Calculated properties

## Ta3AlC2 MAX phase
r2SCAN results
mean atomic volume: 13.2 Å^3/atom
experiment: volume = 13.18 Å³/atom (293 K, diffraction)

## K7Ni4S2F7 in Cmmm, no. 65
r2SCAN results
formation energy from the elements: -2.10 eV/atom

## NaCu4Se4 in P6_3/mmc, no. 194
r2SCAN results
formation energy from the elements: -0.39 eV/atom

## AgGaTe2 in I-42d, no. 122
r2SCAN+rVV10 results
mean atomic volume: 30.1 Å^3/atom
experiment: volume = 29.51 Å³/atom (diffraction)

## hexagonal K3Bi in P6_3/mmc, no. 194
r2SCAN results
total magnetic moment per atom: 0.00 Bohr magnetons per atom

## Li2SrEuF6 in Fm-3m
r2SCAN results
mean atomic volume: 11.1 Å^3/atom

## BaHgSn in P6_3/mmc, no. 194
r2SCAN results
mean atomic volume: 34.2 Å^3/atom
experiment: volume = 33.17 Å³/atom (diffraction)

## alpha-LiAlO2 in R-3m
DD-r2SCANH results
difference between the lowest direct and fundamental band gaps (E_dir − Eg) in DD-r2SCANH: 0.09 eV

## cubic perovskite SrFeO3
r2SCAN+U results
formation energy from the elements: -2.24 eV/atom

## Cs2KCrBr6 in P2_1/c, no. 14
PBE results
formation energy from the elements: -1.42 eV/atom

## Cs2ZnFe(CN)6 in Fm-3m, no. 225
r2SCAN+rVV10 results
mass per unit volume: 3.30 g/cm^3
ΔE vs. competing phases: 19 meV atom⁻¹
cohesion energy: 5.44 eV/atom

## alpha′-NaV2O5
r2SCAN linear response results
Weiss constant θ from linear-response Jij: 199 K
Néel temperature in the mean-field approximation (linear response): 284 K

## beta-PtO2 in Pnnm
r2SCAN results
incompressibility: 237 GPa
experiment: PtO2 (Pa-3): bulk modulus = 314 GPa

## CaUF6 in P2_1/m, no. 11
HSE06 results
Eg^HSE06: 3.56 eV

## Ba2HfTiO6 in P4mm
r2SCAN results
mass per unit volume: 7.18 g/cm^3
ΔE vs. competing phases: 2 meV atom⁻¹
cohesion energy: 6.75 eV/atom

## Fe3O5(OH) in Cmc21
r2SCAN+U results
mass per unit volume: 3.93 g/cm^3
ΔE vs. competing phases: 204 meV atom⁻¹
density of states at the Fermi level: 0.14 per eV per atom